BaHf2O6Pb (space group Pmm2, no. 25), uniaxially strained by +1.6% along [001] by PBEsol -> energy relative to the unstrained cell 2.387 meV/atom, uniaxial stress, positive in tension 3.394 GPa
Co4MnP4W3 (space group Pm, no. 6), ε_biax = +1.6% in the (010) plane by RPBE -> density of states within about 0.4 eV of the Fermi level 0.706 states/eV per atom, spin polarisation near the Fermi level -3.09 %, largest spin moment on one atom 2.934 μB
Al3Ga2InN6 (space group Cm, no. 8), under 4 GPa by r2SCAN -> calculated band gap 2.56 eV
AuBiO2 (space group P4mm, no. 99), in the unit cell of AgBiO2 by PBE+D3 -> calculated band gap 0.00 eV
CaS (space group Fm-3m), on the lattice of CaSe by r²SCANh+D4+SOC -> calculated band gap 3.67 eV; vs experimental value: unstrained CaS (Fm-3m): band gap 4.4 eV
CdHgS5Zn3 (space group R3m, no. 160) by PBEsol -> hole mass (harmonic mean over directions) 0.384 m_e
GeMgO2 (space group P4mm, no. 99) by HSE06@PBE -> calculated smallest direct gap 2.940 eV
rock-salt NaF (space group Fm-3m) by PBE -> lattice constant a 4.695 Å, density 2.695 g/cm³, mean distance to the nearest neighbour 2.348 Å, shortest distance from Na to its first shell of neighbours 2.348 Å, longest distance from Na to its first shell of neighbours 2.348 Å; vs experimental value: a = 4.62 Å (cubic), density 2.79 g/cm³ (villiaumite, cubic)
As2K2Sn (space group Ibam, no. 72) by SCAN (remark: doubtful: it includes the strain energy of another functional's geometry) -> formation energy -0.50 eV per atom
rock-salt VN (space group Fm-3m) by CHGNet 0.3.0 (machine-learned potential) (remark: doubtful: the cell's symmetry or starting geometry may have kept it from a lower structure) -> bulk modulus 220 GPa; vs experimental value: VN (Fm-3m): bulk modulus 268 GPa (single crystal, film, Voigt-Reuss-Hill average of measured single-crystal elastic constants)
2H-Si0.5Ge0.5, uniaxially strained by -2.4% along [11-20] by GFN1-xTB (tight binding) -> energy relative to the unstrained cell 4.802 meV/atom, uniaxial stress, positive in tension -2.803 GPa
kotulskite (palladium monotelluride) (space group P63/mmc, no. 194) by PET-MAD-S 1.6 (machine-learned potential) -> formation energy -0.36 eV per atom; vs experimental value: formation enthalpy -39 kJ/mol, or -0.2 eV/atom (298 K)
In2Ga2AlSb5 (space group C2221) by LDA -> calculated band gap 0.00 eV
SiTiV (space group F-43m, no. 216) by MACE-MPA-0 (machine-learned potential) -> bulk modulus 112 GPa
RuCuAl2 (space group Amm2) by PBEsol -> density of states within about 0.4 eV of the Fermi level 0.335 states/eV per atom
As4O3S3 (space group C2, no. 5) by r²SCAN+D3(BJ)-ATM -> formation energy -0.67 eV per atom
BiKO6SrTi (space group F-43m, no. 216) by vdW-DF (remark: doubtful) -> hole mass (harmonic mean over directions) 1.358 m_e
CoMnP (space group P-62m, no. 189), starting from the Amm2 structure by PBE (remark: doubtful: it includes the strain energy of another functional's geometry) -> energy relative to the P-62m structure 0.24 meV/atom
In4S2SeTe (space group P3m1, no. 156) by PBE+D3(BJ) (remark: without LO-TO splitting) -> highest zone-center phonon 254 cm⁻¹
MgO2Sn (space group Imma, no. 74), ε_biax = +3% in the (001) plane by vdW-DF-C09 -> volume 16.8 Å³ per atom
CdO8Sc4Zn (space group F-43m, no. 216) by PBEsol -> density 4.682 g/cm³, mean distance to the nearest neighbour 2.073 Å, lattice constant a 8.832 Å, mean distance from the Sc site to its 6 nearest neighbours 2.105 Å
Sr3VCrO6 (space group C2/c) by PBE+U -> lattice constant a 9.182 Å, lattice constant b 9.748 Å, lattice constant c 6.720 Å, β of the conventional cell 95.00 °
rock-salt barium selenide (space group Fm-3m, no. 225), uniaxially strained by +2.4% along [111] by RPBE -> electron effective mass 0.42 electron masses
B2 MnRh by PBE -> volume 13.9 Å³ per atom; vs experimental value: volume 14.20 Å³/atom (diffraction)
MoSSeTe2W (space group P3m1, no. 156) by rev-vdW-DF2 -> lattice constant a 3.383 Å, lattice constant c 13.31 Å, density 8.130 g/cm³, mean distance to the nearest neighbour 2.573 Å
InN6Sc5 (space group P2/m, no. 10) by PBEsol -> formation energy -1.71 eV per atom
Al2AsGaP2 (space group P3m1, no. 156), +2% axial strain along [11-20] at fixed cross-section by HSE06@PBE -> calculated smallest direct gap 2.126 eV
O3SbTl (space group R-3, no. 148), in the unit cell of BiSbO3 by r2SCAN -> hole mass (harmonic mean over directions) 0.823 m_e
α-tin monoselenide, shear strain of +1.5% between the [001] and [100] directions by rev-vdW-DF2 -> hole mass (harmonic mean over directions) 0.257 m_e, energy relative to the unstrained cell 0.291 meV/atom, shear stress 0.230 GPa; vs experimental value: unstrained SnSe (orthorhombic, distorted NaCl, Pnma): hole mass 0.15 m_e
Al5CuNiPt2 (space group P3m1, no. 156) by PBEsol -> density of states within about 0.2 eV of the Fermi level 0.503 states/eV per atom
CoBi (space group P63/mmc) by LDA -> formation energy 0.12 eV per atom
hcp magnesium metal by PBE+D3(BJ) -> volume 21.7 Å³ per atom; vs experimental value: volume 23.79 Å³/atom (diffraction)